Calculated properties

Compound; Symmetry; System; Method; Remark; Result; measured
sodalite-type Al₆Cd₄O₁₂S; -; -; DD-r2SCANH; -; "calculated largest gap near E_F 6.062 eV; calculated ε(lowest unoccupied) − ε(highest occupied) 6.062 eV"; -
wurtz-stannite Cu₂MgS₄Si; -; rhodium-on-copper substitution, 1 in 8; HSE06; doubtful; calculated largest gap near E_F 2.008 eV; undoped Cu2MgS4Si (Pmn21): band gap 3.2 eV (powder, UV/Vis/NIR diffuse reflectance)
Cl₆CsSnY; P312, no. 149; selenium-on-chlorine substitution, 16.7% Se; HSE06; -; "calculated largest gap near E_F 2.783 eV; calculated ε(lowest unoccupied) − ε(highest occupied) 0.807 eV; net spin magnetic moment per cell 1 Bohr magnetons; largest local magnetic moment (spin contribution) 0.252 Bohr magnetons"; -
RbAg3Se2; P-3m1; -; HSE06; -; "calculated largest gap near E_F 2.538 eV; calculated ε(lowest unoccupied) − ε(highest occupied) 2.538 eV"; -